DFT results

Crystal; Symmetry; System; Method; Remark; Result; measured
monoclinic Na₂Te₅; C2/m, monoclinic; -; MS2; doubtful: it includes the strain energy of another functional's geometry; formation energy from the elements -0.4 eV/atom; -
rhombohedral RbSnAs; R3m, rhombohedral; -; WC; -; formation energy from the elements -0.4 eV/atom; -
tetragonal Cs₂SrSnTe₄; I4̄2m, tetragonal; in the unit cell of Rb₂SrSnTe₄; PET-MAD-S 1.6 (machine-learned potential); without LO-TO splitting; highest phonon wavenumber at q = 0 (without LO–TO splitting) 180 cm-1; -
rhombohedral CdIn₂GeO₆; R3̄, rhombohedral; in the unit cell of CdIn₂SnO₆; mBJ; -; calculated Eg 2.4 eV; -
tetragonal Pt₂CoIn; P4/mmm, tetragonal; -; GGA-PBEsol; -; "longitudinal wave velocity of the polycrystalline aggregate 4.425 km s⁻¹; polycrystalline shear wave velocity 2.192 km s⁻¹; Debye characteristic temperature from elastic data 297.1 K"; -
rhombohedral KB₂NbO₆; R3̄, rhombohedral; -; GGA-PBEsol; without LO-TO splitting; highest phonon wavenumber at q = 0 (without LO–TO splitting) 1212 cm-1; -
monoclinic PdB₂O₄; C2/c, monoclinic; in the unit cell of ZnB₂O₄; r²SCAN+rVV10; -; calculated Eg 0.0 eV; -
orthorhombic titanium dioxide; Pmmn, orthorhombic; -; r²SCAN; doubtful; "lattice thermal conductivity (κxx + κyy + κzz)/3 at 300 K 14.92 W/m-K; isotropic average of the lattice thermal conductivity tensor at 300 K in the absence of isotopic disorder 15.01 W/m-K"; TiO2 (phase not stated): thermal conductivity 8.48 W/(m K) (polycrystal, 300 K)
tetragonal Li₇O₂I₃; I4/mmm, tetragonal; -; PET-OMat-S (machine-learned potential); -; bulk modulus K 19 GPa; -
rhombohedral germanium diiodide; R3̄m, rhombohedral; -; DSH; -; calculated direct gap Eg,dir 2.854 eV; GeI2 (P-3m1): band gap 2.59 eV (optical measurement)
tetragonal ScGa₂AlN₄; P4̄m2, tetragonal; -; optB88-vdW; without LO-TO splitting; highest phonon wavenumber at q = 0 (without LO–TO splitting) 737 cm-1; -
trigonal CdZnSeTe; P3m1, trigonal; under biaxial strain of -4.5% in the (0001) plane, other dimensions fixed; r²SCAN; -; "strain-induced change in total energy 43.84 meV atom⁻¹; half-trace of the in-plane stress tensor (compression negative) -5.983 GPa"; -
tetragonal CoPt₃; I4/mmm, tetragonal; -; HSE; -; "average DOS within approximately ±0.2 eV of the Fermi level 0.701 states/eV per atom; degree of spin polarisation around EF -48.55 %; maximum local spin moment 2.446 μ_B"; CoPt3 (Cu3Au type, Pm-3m): ordered moment 1.64 μB (for Co, atomically ordered)
Ir2TiAl4; R-3m; on the lattice of Ir2CuAl4; r²SCAN; -; lowest ω_opt(Γ) (< 0 if imaginary) 93.01 cm-1; -
SnSi2Ge2; Cm; at 0.5 GPa; HSE; -; lowest ω_opt(Γ) (< 0 if imaginary) 62.95 cm-1; -
trigonal Zr₃C₂; P3̄m1, trigonal; (112̄0) in-plane biaxial strain of +0.75%; PET-MAD-S 1.6 (machine-learned potential); -; "strain-induced change in total energy 1.459 meV atom⁻¹; half-trace of the in-plane stress tensor (compression negative) 1.909 GPa"; -
rhombohedral strontium carbonate; R3m, rhombohedral; -; HSE; -; V/N 13 Å3/atom; SrCO3 (Pnma): volume 12.95 Å³/atom (diffraction)
trigonal Sn₃S₅Se; P31m, trigonal; (0001) in-plane biaxial strain of +0.75%; r²SCAN+D3(BJ); -; "strain-induced change in total energy 1.271 meV atom⁻¹; half-trace of the in-plane stress tensor (compression negative) 1.133 GPa"; -
SnSiO3; R-3; on the lattice of ZnSiO3; GW (G₀W₀@HSE06); doubtful: a control may not isolate what it is meant to, or may not be quite as described; calculated direct gap Eg,dir 2.008 eV; -
monoclinic zirconium molybdate; C2/c, monoclinic; uniaxially strained by +1% along [100]; GGA-PBEsol; -; "lowest ω_opt(Γ) (< 0 if imaginary) 62.08 cm-1; one-third of the trace of the high-frequency dielectric tensor 4.991; long-wavelength index of refraction (isotropic average) 2.234"; -
Ti2MoSi; Ama2; -; HSE; -; calculated Eg 0.0 eV; -
tetragonal Y₃Ru₂Au; P4/mmm, tetragonal; uniaxially strained by +1.5% along [100]; r²SCAN+rVV10; -; "average DOS within approximately ±0.2 eV of the Fermi level 0.507 states/eV per atom; strain-induced change in total energy 1.651 meV atom⁻¹; σ_uniaxial (tensile > 0) 1.726 GPa"; -
orthorhombic HfSi₂GeSe₈; Cmm2, orthorhombic; -; r²SCAN; without LO-TO splitting; highest phonon wavenumber at q = 0 (without LO–TO splitting) 315 cm-1; -
trigonal InAl₃Sb₄; P3m1, trigonal; -; PBEsol+SOC; -; V/N 30 Å3/atom; -